formula, space group, system, method, remark, volume [Å³/atom], observed
MgCrF5, C2/c, -, PBEsol, -, 12, -
TiSeS₄, "P2/m, No. 10", -, rev-vdW-DF2, -, 20, -
Mg₅Ag₆In, "Immm, No. 71", -, r2SCAN+SOC, -, 18, -
C₁₄H₁₂O₈S₄, "P1̄, No. 2", under uniaxial strain of +2.4% in the [100] direction, r2SCAN+D3(BJ), -, 11, "unstrained C14H12O8S4 (P-1): volume = 11.43 Å³/atom (100 K, diffraction)"
Kr, "Fm3̄m, No. 225", under 8 GPa pressure, MACE-MPA-0+D3(BJ) (machine-learned potential), -, 21, -
CaMn₂P₂, "P3̄m1, No. 164", -, PBEsol, -, 16, -
Y₂Mg₃Si₂, "C2/m, No. 12", -, PBEsol, -, 22, -
IrAgCuAl₅, "P3m1, No. 156", -, r2SCAN, -, 16, -
NiGe, "P2₁3, No. 198", under uniaxial strain of -1% in the [111] direction, PET-MAD-S 1.6 (machine-learned potential), -, 13, unstrained NiGe (Pnma): volume = 13.40 Å³/atom (diffraction)
C₇H₄Br₂Se, "P2₁/m, No. 11", -, r2SCAN+D3(BJ), -, 14, -
TaW₂Mo₅, "P4₂/mmc, No. 131", -, PBEsol, -, 16, -
C₈H₈N₁₈O₈, "P1̄, No. 2", -, SevenNet-0+D3(BJ) (machine-learned potential), doubtful: it relaxed to a cell whose proportions differ from the given one's by over 8%, 11, "volume = 10.31 Å³/atom (85 K, diffraction)"
HfTi₅Sn₄, "P4/m, No. 83", biaxially strained by -0.75% in the (001) plane, MACE-MPA-0 (machine-learned potential), -, 20, -
WAu5, P-62m, -, EAM (force field), -, 17, -
In₂PbCl₂Br₂, "C2/m, No. 12", biaxially strained by -2.4% in the (001) plane, r2SCAN+rVV10, -, 33, -
BaLa₂CuS₅, "I4/mcm, No. 140", -, PBEsol, -, 23, -
Ti₅Ni₃, "P4/mmm, No. 123", biaxially strained by +1.2% in the (001) plane, PBEsol, -, 14, -
CeCuHf₂N₄, "Cmcm, No. 63", biaxially strained by +2.4% in the (001) plane, r2SCAN, -, 13, -
LuBiO₄, "I4₁/a, No. 88", -, BEEF-vdW, -, 13, -
CoNi4Cu3, P2/m, -, HSE06, doubtful, 12, -
Mo₃S₂Se₄, "Cm, No. 8", biaxially strained by +2.25% in the (001) plane, rev-vdW-DF2, -, 20, -
SnSi6C3Ge4, Cm, +1.5% uniaxial strain along [100], PET-OMat-S (machine-learned potential), -, 17, -
Hf₃ScP₂, "P4̄m2, No. 115", -, PET-OMat-S (machine-learned potential), -, 18, -
Ba₃Y₄O₉, "R3, No. 146", biaxially strained by +2.4% in the (0001) plane, PBEsol, -, 17, -
Sc4ZnAuAg6, I4mm, -, PBEsol, -, 18, -
Cd₂Sn₂HgTe₅, "P1, No. 1", -, PET-OMAD-S (machine-learned potential), -, 28, -
Sc₅RhPd₄, "P4/mmm, No. 123", -, PBEsol, -, 17, -
HfS₃, "Cmcm, No. 63", biaxially strained by +1% in the (010) plane, PET-MAD-S 1.6+D3(BJ) (machine-learned potential), -, 21, -
MnCoNi₂, "Pmmm, No. 47", biaxially strained by -1.5% in the (001) plane, MEAM (force field), -, 11, -
Y₄AsP₂Sb, "P2/m, No. 10", -, MACE-MPA-0 (machine-learned potential), -, 25, -
TaNbAu6Zn4, P4/mmm, at 5 GPa, PBEsol, -, 15, -
C₁₂H₈N₂O₄, "P1̄, No. 2", under 1 GPa pressure, r2SCAN+D3(BJ), -, 9, "C12H8N2O4 (P-1) at ambient pressure: volume = 9.78 Å³/atom (298 K, diffraction)"